* L10 MnGa, at p = 6 GPa: DFT (PBE) theoretical VBM–CBM gap 0.00 eV
* Li2SbNbO6 (R-3), +1.5% [0001] uniaxial strain, lateral dimensions fixed: DFT (LDA) theoretical VBM–CBM gap 2.70 eV
* Cu2Ga2SSe3 (C2): DFT (PBE) theoretical VBM–CBM gap 0.15 eV [measured: CuGaS0.5Se1.5 (alloy, I-42d): band gap 1.87 eV (experimental value quoted from Samanta)]
* LiYHfZrO6 (I-4): RPBE theoretical VBM–CBM gap 3.86 eV
* InGaS3 (R32), +1.6% equibiaxial strain in (0001): GLLB-SC theoretical VBM–CBM gap 1.26 eV [measured: unstrained InGaS3 (P61): band gap 2.73 eV (imaging spectroscopic ellipsometry)]
* CaCdAsBr (P-6m2): DFT (LDA) theoretical VBM–CBM gap 0.00 eV
* Si3C2 (R3m), -4.5% biaxial strain in the (0001) plane: GFN1-xTB (tight binding) theoretical VBM–CBM gap 0.00 eV
* AuGaTe2 (P3m1): DFT (LDA) theoretical VBM–CBM gap 0.00 eV
* ZrSnSSe3 (P3m1), -2.4% equibiaxial strain in (0001): HSE06@PBE theoretical VBM–CBM gap 1.10 eV
* Pb2BiTaO6 (R-3), -2% [11-20] uniaxial strain: HSE06@PBE theoretical VBM–CBM gap 2.91 eV
* ordered Si0.5Ge0.5 (Cm), at the lattice parameters of SiSn: DFT (PBEsol) theoretical VBM–CBM gap 0.00 eV [measured: Si0.5Ge0.5 (alloy, amorphous): optical gap 1.43 eV (film, hydrogenated a-Si,Ge:H, about 50 at.% Ge, magnetron sputtered, Tauc plot)]
* orthorhombic SiS2 (Ibam): GW (G0W0 from PBE) theoretical VBM–CBM gap 4.36 eV
* Y2CdP2Br2 (R3m), +0.75% equibiaxial strain in (0001): hybrid DFT (HSE06) theoretical VBM–CBM gap 1.21 eV
* GeSi5 (P3m1): DFT (LDA) theoretical VBM–CBM gap 0.47 eV
* CaMgAsBr (Pmm2): hybrid DFT (HSE06) theoretical VBM–CBM gap 1.83 eV
* BaCdAs2O7 (P-1): HSE06@PBE theoretical VBM–CBM gap 4.36 eV